Computed values

Mn2BeSe2Te (space group P3m1, No. 156) by DFT-r2SCAN (remark: not the ground state) → calculated energy gap 0.95 eV
Rh4La3Ge4 (space group Immm, No. 71), biaxially strained by +1.5% in the (001) plane by DFT-r2SCAN → unit-cell parameter a 4.255 angstrom, cell parameter along the b axis 4.309 angstrom, unit-cell edge length c 24.99 angstrom, calculated density 8.110 g/cm³, ⟨d_NN⟩ 2.678 angstrom, shortest center-to-vertex distance in the Ge coordination polyhedron 2.469 angstrom; vs measured: Rh4La3Ge4 (Immm): a = 4.175, b = 4.241, c = 25.234 Å (X-ray diffraction, on the paper's own axes); unstrained Rh4La3Ge4 (U3Ni4Si4 type, Immm): density = 8.32 g/cm³
AlCuRu (space group Imma, No. 74) by DFT-PBEsol → magnetic moment 0.16 μB per atom
Na2H11PO8 (space group Pmn21, No. 31), +1.5% [100] uniaxial strain by r²SCAN+D3(BJ)-ATM → strain energy 0.275 meV per atom, uniaxial stress (+ tensile, − compressive) 0.631 GPa
HfRhP (space group Pnma), -1.5% biaxial strain in the (001) plane by DFT-HSE06 → V/N 14.6 Å³ per atom
In2Ta3S6 (space group R32, No. 155) by AM05 → DOS within ~0.4 eV of E_F 0.262 states/eV per atom
wurtzite zinc polonide by B3PW91 → calculated energy gap 0.72 eV
Mo2HfSe4Te2 (space group P3m1, No. 156) by rev-vdW-DF2 → V/N 24.0 Å³ per atom
In4Ga2P5As (space group P3m1) by GW (G0W0@HSE06) → calculated energy gap 1.14 eV
SiSb4Te7 (space group P-3m1), +2.4% biaxial strain in the (0001) plane, other dimensions held by rev-vdW-DF2 → strain energy 10.30 meV per atom, average in-plane stress (tensile positive) 2.112 GPa
Cu3Ag2Co2 (space group Cm, No. 8) by DFT (LDA) → calculated energy gap 0.00 eV
Sc2In4Te3S5 (space group Pm), +0.75% shear strain between [100] and [010] by r²SCAN+D3(BJ) → DOS within ~0.4 eV of E_F 0.309 states/eV per atom, strain energy 0.099 meV per atom, shearing stress 0.153 GPa
Zr4HfN4 (space group I4/m, No. 87) by PET-OMat-S (machine-learned potential) → elastic tensor component C44 109.5 GPa, VRH Poisson's ratio 0.251, v_L (polycrystal) 6.681 km/s, transverse elastic wave velocity in the polycrystal 3.850 km/s, Debye temperature Θ_D from the average sound velocity 535.7 K
B4 magnesium sulfide, initial structure: wurtzite by DFT-r2SCAN → static dielectric constant κ 6.3; vs measured: MgS (rock salt, Fm-3m): static permittivity = 11
AlMo2Ti3 (space group P4/mmm, No. 123) by DFT-PBEsol → V/N 15.6 Å³ per atom
AlRbAsH (space group P63mc, No. 186), with the lattice vectors of RbAlPH by DFT-PBEsol → directional harmonic mean hole mass ⟨1/m_h*⟩⁻¹ 0.339 m₀, Hill-averaged shear modulus G_H 25.47 GPa, aggregate Young's modulus Y (VRH) 64.87 GPa, elastic tensor component C11 93.18 GPa, elastic tensor component C12 45.06 GPa
TaNb2WSe8 (space group P-6m2) by GFN1-xTB (tight binding) → calculated energy gap 0.00 eV
Mg2ZnTi (space group P4/mmm, No. 123) by DFT-HSE06 → ΔH_f 0.07 eV atom⁻¹
IrPt9Mg2 (space group P4/mmm, No. 123) by optB86b-vdW → ΔH_f -0.36 eV atom⁻¹
In3PAsSb (space group Pm, No. 6) by PET-MAD-S 1.6+D3(BJ) (machine-learned potential) → minimum optical phonon frequency ω_min at the Γ point (imaginary modes negative) 33.70 1/cm
NiLaLi2 (space group Cmcm, No. 63) by PET-OMat-S (machine-learned potential) (remark: doubtful: it relaxed to a cell whose proportions differ from the given one's by over 8%) → V/N 20.3 Å³ per atom
InWCl6 (space group F-43m, No. 216) by vdW-DF3-opt1 → ΔH_f -1.05 eV atom⁻¹
Mn2Zr2CSn2 (space group I4/mmm, No. 139) by DFT-r2SCAN → magnetic moment 1.05 μB per atom
ordered TaW0.2Mo0.8 (space group P4/mmm, No. 123) by HISS → calculated energy gap 0.00 eV